First-principles data

We ran vdW-DF3-opt1 on a (110)-oriented film of Zr5NO2 (≈10-Å-thick layer with the outermost O substituted by Se, indices in the ordered crystal's lattice basis) and found that its density of states within about 0.2 eV of the Fermi level is 0.735 states/eV per atom.

We ran mTASK on the (110) surface of Hf2Pd3Ag in P4mm (9.7 Å film) and found that its density of states within about 0.2 eV of the Fermi level is 0.522 states/eV per atom.

We ran HISS on a (100)-oriented film of WRh2Co (~8 Å thick ({0001} of the parent hexagonal lattice)) and found that its density of states within about 0.2 eV of the Fermi level is 0.317 states/eV per atom, its spin polarisation near the Fermi level is -39.61 % and its largest spin moment on one atom is 2.085 μB.

When the (101) facet of U2Cu4As5 in I4/mmm (t_film = 3.9 Å) is calculated with DFT (r2SCAN), the density of states within about 0.2 eV of the Fermi level is 0.623 states/eV per atom, the spin polarisation near the Fermi level is 30.09 % and the largest spin moment on one atom is 1.855 μB.

When the (001) surface of Al12Si in Im-3 (11.4 Å film) is calculated with rev-vdW-DF2, the density of states within about 0.2 eV of the Fermi level is 0.409 states/eV per atom.

When the (11-20) surface of YSc2N in R-3m (9.7 Å film) is calculated with r²SCAN+D3(BJ)+SOC, the density of states within about 0.2 eV of the Fermi level is 1.002 states/eV per atom.

We ran hybrid DFT (HSE06) on Mg2Y6C in C2/m and found that its density of states within about 0.2 eV of the Fermi level is 0.365 states/eV per atom.

We ran DFT (PBEsol) on a (110)-oriented film of TiRh2Al3 (ca. 8 Å thick, in the ordered crystal's own setting) and found that its density of states within about 0.2 eV of the Fermi level is 0.657 states/eV per atom.

When a (110)-oriented film of BaSrIn (approximately 14 Å thick) is calculated with HISS, the density of states within about 0.2 eV of the Fermi level is 1.285 states/eV per atom.

When the (010) facet of CoPt5 in Cmmm (t_film = 17.4 Å) is calculated with DFT (r2SCAN), the density of states within about 0.2 eV of the Fermi level is 0.981 states/eV per atom, the spin polarisation near the Fermi level is -7.79 % and the largest spin moment on one atom is 2.357 μB.

As measured, Ni (Fm-3m) has an ordered moment of 0.6 μB (for Ni, reduced to saturation at 0 K). When nickel (Ni) in R-3m is calculated with DFT (PBEsol), the density of states within about 0.2 eV of the Fermi level is 1.772 states/eV per atom, the mean Fermi velocity is 2.189 10⁵ m/s, the spin polarisation near the Fermi level is -80.59 % and the largest spin moment on one atom is 0.665 μB.

We ran optPBE-vdW on WCo2Ni in I-4m2 and found that its density of states within about 0.2 eV of the Fermi level is 1.144 states/eV per atom, its mean Fermi velocity is 1.840 10⁵ m/s, its spin polarisation near the Fermi level is -45.32 % and its largest spin moment on one atom is 0.602 μB.

We ran hybrid DFT (HSE06) on Y3PtAl3Ge2 in P-62m and found that its density of states within about 0.2 eV of the Fermi level is 0.355 states/eV per atom.

When the (001) surface of La4Ir2Rh in C2/m (12.6 Å film) is calculated with v2-sregTM, the density of states within about 0.2 eV of the Fermi level is 0.632 states/eV per atom.

When the (100) facet of TaNb2Mo5 in I4/mmm (t_film = 11.2 Å) is calculated with HSE12s, the density of states within about 0.2 eV of the Fermi level is 0.634 states/eV per atom.

When the (10-11) facet of Ti2In2N in R-3m (t_film = 10.8 Å) is calculated with HISS, the density of states within about 0.2 eV of the Fermi level is 0.379 states/eV per atom.

When the (001) facet of Au3O4 in P21/c (t_film = 8.1 Å) is calculated with DFT (PBEsol), the density of states within about 0.2 eV of the Fermi level is 0.913 states/eV per atom.

We ran hybrid DFT (HSE06) on La3Bi2Te in Immm and found that its density of states within about 0.2 eV of the Fermi level is 0.301 states/eV per atom.

We ran hybrid DFT (HSE06) on the (100) facet of RuCoNi in C2/m (t_film = 10.5 Å) and found that its density of states within about 0.2 eV of the Fermi level is 0.349 states/eV per atom, its spin polarisation near the Fermi level is -12.69 % and its largest spin moment on one atom is 2.167 μB.

We ran DFT (r2SCAN) on the (100) facet of Ti3MoGa2 in Cmmm (t_film = 6.4 Å) and found that its density of states within about 0.2 eV of the Fermi level is 1.128 states/eV per atom.

When La6AgGa in I4/mmm is calculated with hybrid DFT (HSE06), the density of states within about 0.2 eV of the Fermi level is 0.972 states/eV per atom.

We ran DFT (PBEsol) on the (110) facet of VIr8 in I4/mmm (t_film = 11.4 Å) and found that its density of states within about 0.2 eV of the Fermi level is 1.102 states/eV per atom.

We ran DFT (LDA) on the (100) surface of Zr3Ga3Al in C2/m (9.7 Å film) and found that its density of states within about 0.2 eV of the Fermi level is 0.482 states/eV per atom.

When HfNi2As2 in P-3m1 is calculated with r²SCAN+rVV10, the density of states within about 0.2 eV of the Fermi level is 0.543 states/eV per atom.